Computed values

HSE06 run on LuAlTa₂Se₈ (Cm) finished: computed electronic band gap = 1.07 eV
r²SCAN run on CeNiSi₂ (Cmcm), (001) biaxial strain, ε∥ = -3%, ε⊥ = 0 finished: computed electronic band gap = 0.00 eV; vs measured: unstrained CeNiSi2 (Cmcm): band gap 0 eV (a metal, no gap)
B3LYP run on Ge₂SiN₄ (Pm) finished: computed electronic band gap = 5.12 eV
r²SCAN run on TaWSe₂Te₂ (P-6m2) finished: computed electronic band gap = 0.00 eV
LDA run on HfMoN₂ (P-6m2), at the lattice parameters of HfZrN₂ finished: computed electronic band gap = 0.00 eV
PBE run on Ge₃N₄ (I-43d) finished: computed electronic band gap = 1.93 eV
HSE06@PBE run on Cs₃BiSbBr₉ (P3m1), [1-100] axis strained uniaxially by +2.4% finished: computed electronic band gap = 2.97 eV
PBE run on HfWO₅ (I4mm) finished: computed electronic band gap = 1.55 eV
PBE run on InGa₂AlO₆ (R3), [0001] axis strained uniaxially by +1% finished: computed electronic band gap = 2.64 eV
PBEsol run on ordered PbSe₀.₅Te₀.₅ (Pmn2₁) finished: computed electronic band gap = 0.44 eV; vs measured: PbSe0.5Te0.5 (alloy, Fm-3m): band gap 0.3 eV (300 K, optical gap)
HSE06@PBE run on KH2PO3Te (Cm), +2.4% uniaxial strain along [010] finished: computed electronic band gap = 4.06 eV
PW91 run on CuC2N2Te2, sheet finished: computed electronic band gap = 0.00 eV